When ordered InAs0.5P0.5 (P3m1, No. 156) is calculated with r²SCAN, the calculated smallest direct gap is 0.530 eV. We ran r²SCAN on the (100) surface of tin dioxide (P42/nmc, No. 137) (film thickness 14.4 Å) and found that its calculated smallest direct gap is 0.965 eV. In the lab, SnO2 (P42/mnm) shows a band gap of 3.5 eV (n-type electrode). When the (110) surface of rutile (titanium dioxide) (film thickness 16.2 Å) is calculated with PBE0+D3(BJ)-ATM, the calculated smallest direct gap is 3.935 eV. Experimentally, bulk TiO2 (rutile, P42/mnm) has a smallest direct gap of 3.2 eV. We ran HSE03 on the (10-10) surface of B4 magnesium oxide (film thickness 8.6 Å) and found that its calculated smallest direct gap is 4.220 eV. Measurements on bulk MgO (Fm-3m) find a band gap of 8.0 eV (probably optical gap). When the (11-20) surface of calcium nitride fluoride (R-3m, No. 166) (film thickness 5.3 Å) is calculated with GGA-PBE, the calculated smallest direct gap is 0.508 eV. We ran PBE0@PBE on the (11-20) surface of TlAlPAs (P3m1) (6.2 Å film) and found that its calculated smallest direct gap is 2.467 eV. We ran GGA-PBEsol on GeSi2N4 (P21/m, No. 11) and found that its calculated smallest direct gap is 3.874 eV. We ran PBE+D3(BJ) on GeSnO4 (Cmmm) and found that its calculated smallest direct gap is 0.760 eV. We ran HSE06@PBE on the (010) surface of GaCa4LiAs4 (Cm, No. 8) (film thickness 4.2 Å) and found that its calculated smallest direct gap is 1.706 eV. When the (11-20) surface of Cd3SeTe2 (P3m1, No. 156) (film thickness 9.2 Å) is calculated with GGA-PBE, the calculated smallest direct gap is 1.310 eV. We ran HSE06@PBE on the (001) surface of NaSb (P21/c, No. 14) (film thickness 16.4 Å) and found that its calculated smallest direct gap is 1.271 eV. As measured, bulk NaSb (P21/c) has a band gap of 0.82 eV. We ran HSE06 on the (10-10) surface of MgZnSe2 (P63mc) (10.8 Å film) and found that its calculated smallest direct gap is 2.390 eV. When a (11-20) film of GaAlSbBi (about 9 Å thick (on the ordered crystal's own axes)) is calculated with HSE06@PBE, the calculated smallest direct gap is 1.187 eV. When Rb2SnF6 (P-3m1) is calculated with PW91, the calculated smallest direct gap is 4.829 eV. We ran GGA-PBEsol on a film, in (10-10) orientation, of indium nitride (thickness ~12 Å, Ga replacing the outermost In atoms) and found that its calculated smallest direct gap is 0.345 eV. When SrGeTeS6 (P312, No. 149) is calculated with GGA-PBE (remark: doubtful: the gap is so narrow that the bands may be crossed or inverted), the calculated smallest direct gap is 0.224 eV. We ran HSE06 on the (10-10) surface of hexagonal cadmium telluride (film thickness 8.1 Å) and found that its calculated smallest direct gap is 2.134 eV. Measurements on CdTe (P63mc) find a band gap of 1.47 eV (film, UV-Vis absorption). We ran rev-vdW-DF2 on the (110) surface of c-silicon (3.8 Å thick hydrogen-passivated film) and found that its calculated smallest direct gap is 2.174 eV. As measured, bulk Si (Fd-3m) has a smallest direct gap of 3.37 eV (0 K, at Gamma point). We ran HSE06@PBE on the (11-20) surface of BiSrSbO6 (P312, No. 149) (film thickness 10.9 Å) and found that its calculated smallest direct gap is 2.767 eV. We ran rev-vdW-DF2 on SnGeSb4Te8 (C2/m) (remark: doubtful: the gap is so narrow that the bands may be crossed or inverted) and found that its calculated smallest direct gap is 0.115 eV. We ran GGA-PBEsol on the (100) surface of Ge5Si (Imm2, No. 44) (6.0 Å thick hydrogen-passivated film) and found that its calculated smallest direct gap is 1.407 eV. We ran PBE0@PBE on a 2D sheet of ordered Mg0.5Zn0.5Cl2 (C2/m, No. 12) (2-layer slab) and found that its calculated smallest direct gap is 6.879 eV. When the (11-20) surface of sodium bismuth sulfide (R-3m, No. 166) (film thickness 8.1 Å) is calculated with GGA-PBE, the calculated smallest direct gap is 2.054 eV. Experimentally, NaBiS2 (alloy, Fm-3m) has a band gap of 1.4 eV (nanostructure, optical absorption). We ran GGA-PBE on the (010) surface of MgCaC4 (Cm, No. 8) (film thickness 5.5 Å) and found that its calculated smallest direct gap is 2.482 eV. When thortveitite (scandium disilicate) (C2/m, No. 12) is calculated with GGA-PBEsol, the calculated smallest direct gap is 4.595 eV. We ran HSE06@PBE on a sheet of β-MgCl2 (P-3m1) (4 layers) and found that its calculated smallest direct gap is 7.042 eV. As measured, bulk MgCl2 (R-3m) has a band gap of 7.5 eV (estimated from Cl K X-ray emission and absorption spectra). When a 2D sheet of ordered In0.75Ga0.25Te0.5Se0.5 (Cm, No. 8) (thickness 1 layer) is calculated with HSE06, the calculated smallest direct gap is 1.994 eV. We ran B3LYP on wulfenite (PbMoO4) (I41/a) and found that its calculated smallest direct gap is 4.327 eV. When a sheet of BiSbSeTe2 (C2/m) (1 layer) is calculated with LDA, the calculated smallest direct gap is 0.985 eV. We ran HSE06 on the (100) surface of Rh2O3(II)-type aluminum oxide (film thickness 3.5 Å) and found that its calculated smallest direct gap is 4.671 eV. Experiment gives bulk Al2O3 (α, R-3c) a band gap of 8.8 eV (300 K). We ran r²SCAN on the (110) surface of zinc blende aluminum phosphide (F-43m, No. 216) (film thickness 13.6 Å) and found that its calculated smallest direct gap is 1.691 eV. In experiments on bulk AlP (zincblende, F-43m), the smallest direct gap is 3.62 eV (298 K). We ran PBE+D3(BJ) on magnesium thioaluminate (R-3m, No. 166) and found that its calculated smallest direct gap is 2.209 eV. As measured, MgAl2S4 (Pnma) has a band gap of 4.33 eV (single crystal, 13 K, optical absorption).